Calculated properties

| compound | space group | system | lab value | functional | remark | result |
|---|---|---|---|---|---|---|
| ordered LaAl<sub>0.5</sub>Ga<sub>0.5</sub> | Pm | - | - | r²SCAN | - | average volume per atom 28.9 Å^3/atom |
| Mg<sub>2</sub>AuRh | Fm-3m | in the Mg<sub>2</sub>AuAg lattice | - | HSEsol+SOC | - | DOS near E<sub>F</sub> (about ±0.2 eV) 0.444 states/eV per atom; ⟨v<sub>F</sub>⟩ 6.417 10⁵ m/s |
| Mn<sub>2</sub>SiMoC<sub>4</sub> | P3m1 | - | - | r²SCAN | - | formation energy 0.23 eV per atom |
| CaAg<sub>4</sub>P<sub>2</sub> | Cmmm | under biaxial strain of +1.6% in the (001) plane, other dimensions fixed | - | PET-MAD-S 1.6 (machine-learned potential) | - | E<sub>strain</sub> 5.059 meV atom⁻¹; average in-plane stress (σ<sub>xx</sub> + σ<sub>yy</sub>)/2 (tensile > 0) 2.634 GPa |
| AgInTe2 | I-42d | - | volume 33.02 Å³/atom (diffraction) | HSE | - | average volume per atom 34.2 Å^3/atom |
| Ag<sub>2</sub>CdGeS<sub>2</sub>Te<sub>2</sub> | Fmm2 | - | - | r2SCAN+rVV10 | doubtful: it includes the strain energy of another functional's geometry | formation energy -0.28 eV per atom |
| BaMg<sub>4</sub>GeSi<sub>2</sub> | P4/mmm | - | - | PET-OMat-S (machine-learned potential) | - | isotropic shear modulus μ (Hill approximation) 37.23 GPa; Hill Young's modulus E<sub>H</sub> 89.00 GPa; C11 97.51 GPa; C12 21.31 GPa; C13 27.97 GPa; C33 88.77 GPa |
| Na<sub>2</sub>SiS<sub>3</sub> | Cmc2<sub>1</sub> | - | - | r2SCAN+D3(BJ)-ATM | - | electron effective mass 0.76 m_0 |
| CsInW<sub>2</sub>O<sub>8</sub> | P-3m1 | (10-10) plane strained biaxially by -2% | - | r²SCAN | - | low-frequency dielectric constant 5.4 |
| Sb6S3Se2Te4 | Cm | - | - | optB88-vdW | doubtful: the gap is so narrow that the bands may be inverted | orientationally averaged effective hole mass (harmonic average) 0.247 m_0 |
| Y<sub>2</sub>NBi | P4/nmm | (110) plane strained biaxially by +1% | - | PET-OMAD-S (machine-learned potential) | - | average volume per atom 23.0 Å^3/atom |
| AgMg3Zn2 | Amm2 | - | - | HSE | without LO-TO splitting | highest-frequency Γ mode without LO–TO splitting 280 cm-1 |
| YAgSSe | R-3m | - | - | r²SCAN | - | orientationally averaged effective hole mass (harmonic average) 1.128 m_0; relative energy E<sub>rel</sub> (reference: P21 structure) 38.10 meV atom⁻¹ |
| Cu<sub>3</sub>Ni<sub>2</sub> | C2/m | in the Mo<sub>3</sub>Ni<sub>2</sub> lattice | - | HSE | - | lowest Γ-point phonon frequency excluding acoustic modes (imaginary reported as negative) 36.48 cm-1 |
| ordered NaBr<sub>0.2</sub>I<sub>0.8</sub> | I4/mmm | - | - | r²SCAN | - | low-frequency dielectric constant 8.3 |
| ordered LaSe<sub>0.75</sub>S<sub>0.25</sub> | Pm-3m | - | - | r²SCAN | - | calculated density 6.166 g/cm^3; mean nearest-neighbour distance 3.028 Å; a-axis lattice constant 6.056 Å; mean La-site bond distance (CN = 6) 3.028 Å |